{"formula": "MoPt2-type Ni₂V", "xc": "DFT-PBE", "formation energy from the elements [eV per atom]": -0.25}
{"formula": "Sc₃BiSe₂Te₄", "case": "nanosheet", "xc": "PBEsol0", "calculated band-gap energy [eV]": 2.01}
{"formula": "cubic gallium antimonide", "case": "neutral gallium-on-antimony antisite, 32-atom host supercell", "xc": "DFT-PBE", "mean outward relaxation of the nearest neighbours around the defect [Å]": -0.201, "greatest distance moved by any host atom [Å]": 0.201}
{"formula": "Ti₂ZrN₃", "sg": "Immm, no. 71", "xc": "PET-OMAD-S (machine-learned potential)", "formation energy from the elements [eV per atom]": -1.92}
{"formula": "tetragonal stannous oxide", "case": "nanosheet, layer count 2", "measured": "SnO (P4/nmm): ionisation energy 4.65 eV (film, p-type, measured in air, photoelectron spectroscopy in air)", "xc": "PBE+D3(BJ)", "E_vac − E_VBM [eV]": 4.54}
{"formula": "o-zirconium ruthenium phosphide", "case": "sulfur on the phosphorus site, 1 out of 8", "xc": "DFT-PBEsol", "electronic density of states near the Fermi level (within about 0.4 eV) [states/eV per atom]": 0.533}
{"formula": "WTa₄C₅", "sg": "Immm, no. 71", "xc": "DFT-PBEsol", "formation energy from the elements [eV per atom]": -0.50}
{"formula": "tetragonal SrTiO3", "sg": "I4/mcm", "case": "neutral O vacancy (6-fold site), 40-atom cell", "measured": "undoped SrTiO3 (perovskite, I4/mcm): band gap 3.26 eV (single crystal, 3 K, optical absorption)", "xc": "revTPSS", "calculated largest Eg near the Fermi energy [eV]": 2.323, "calculated HOMO-LUMO gap [eV]": 0.000}
{"formula": "K2PtF6", "sg": "P-3", "xc": "PBE0@PBE", "calculated largest Eg near the Fermi energy [eV]": 5.604, "calculated HOMO-LUMO gap [eV]": 5.604}
{"formula": "SnGeSe₂", "sg": "Pmc2₁, no. 26", "case": "nanosheet, layer count 3", "xc": "rev-vdW-DF2", "energy of cleavage [J m⁻²]": 0.56}
{"formula": "Sn₂SSe", "case": "nanosheet", "xc": "rev-vdW-DF2", "remark": "doubtful", "E_vac − E_VBM [eV]": 4.49}
{"formula": "alpha-SnSe", "sg": "Pnma", "measured": "formation enthalpy -83.27 kJ/mol (298 K, Knudsen effusion mass spectrometry)", "xc": "r²SCAN+rVV10", "formation energy from the elements [eV per atom]": -0.47}